Formula & Symmetry & Case & Theory & Remark & Theoretical band gap E$_{g}$ [eV] & expt. \\
\hline
Ru3Al2Si & P-3m1 & - & DFT (LDA) & - & 0.00 & - \\
O$_{4}$TiZr & C2/m & (100) surface plane, thickness t = 15.4 Å & DFT-PBEsol & - & 1.86 & bulk O4TiZr (alloy, Pbcn): band gap = 3.65 eV (diffuse reflectance at room temperature) \\
GaS & P6$_{3}$mc & two-dimensional (2D) nanosheet, thickness of 2 layers & r2SCAN+D3(BJ) & - & 2.40 & GaS (beta-GaS, hexagonal layered, P63/mmc): band gap = 2.44 eV (few layers, 10.3 nm, spectroscopic imaging ellipsometry) \\
rock-salt NSc & Fm-3m & (001) surface plane, thickness t = 15.8 Å & HSE03 & - & 0.76 & bulk NSc (Fm-3m): band gap = 0.9 eV \\
BaLu2Zr & P-6m2 & (11-20) surface, 6.9 Å film & DFT-PBE & - & 0.00 & - \\
In3GaTe4 & I-42m & - & DFT (r2SCAN) & - & 0.16 & - \\
O$_{5}$Ta$_{2}$ & Pmmn & (010) surface plane, thickness t = 19.5 Å & DFT (r2SCAN) & - & 1.45 & bulk O5Ta2 (phase not stated): band gap = 4.0 eV \\
SiWO4 & Cmmm & - & DFT-PBE & - & 0.00 & - \\
orthorhombic GeS & Pnma & two-dimensional (2D) nanosheet, thickness of 2 layers & PBE0@PBE & - & 2.63 & GeS (Pnma): band gap = 1.6 eV (nanostructure, 60 layers, absorption edge) \\
Cl$_{3}$HK$_{2}$Na$_{2}$ & I4/mmm & - & DFT-PBE & - & 3.99 & - \\
GaBSb2 & R3m & (11-20) surface, 6.1 Å film & DFT-PBE & doubtful: the gap is so narrow that the bands may be crossed or inverted & 0.02 & - \\
SSeW & P-3m1 & two-dimensional (2D) nanosheet, thickness of 5 layers & HSE06@PBE & - & 0.75 & SSeW (P3m1): optical gap = 1.84 eV (film, 1 layer, photoluminescence band centre) \\
HfO$_{13}$Pb$_{4}$Sb$_{2}$Sn & Cm & - & DFT-PBEsol & - & 1.40 & - \\
SnSiO4 & Cmmm & (010) surface, 6.4 Å film & DFT-PBEsol & - & 1.64 & - \\
SeTe$_{7}$W$_{4}$ & Pm & two-dimensional (2D) nanosheet, layer count 1 & optB86b-vdW & - & 0.00 & - \\
Ir & - & (001) slab, thickness: approx. 10 Å & DFT-PBE & - & 0.00 & - \\